{"formula": "Ti2Te3", "sg": "No. 163", "case": "-0.8% uniaxial strain along [0001]", "xc": "PET-OMat-S (machine-learned potential)", "cell volume per atom [A^3/atom]": 25.6}
{"formula": "WO3", "sg": "P4/nmm", "xc": "PBE", "cell volume per atom [A^3/atom]": 14.3, "lab value": "volume 13.83 Å³/atom (diffraction)"}
{"formula": "Ga2PSb", "sg": "No. 115", "xc": "PBEsol", "cell volume per atom [A^3/atom]": 24.0}
{"formula": "HfWN2", "sg": "P-6m2", "case": "at 7.5 GPa", "xc": "PBEsol", "cell volume per atom [A^3/atom]": 10.4}